Simulation summary

Formula; Symmetry; Functional; Calculated band gap [eV]; lab value
Pb4SnSe4Te; Cm, #8; HSE12s; 0.56; Pb4SnSe4Te (alloy, Fm-3m): band gap 0.14 eV (300 K, handbook value)
SrSbVO5; P-1; HSE06; 3.53; -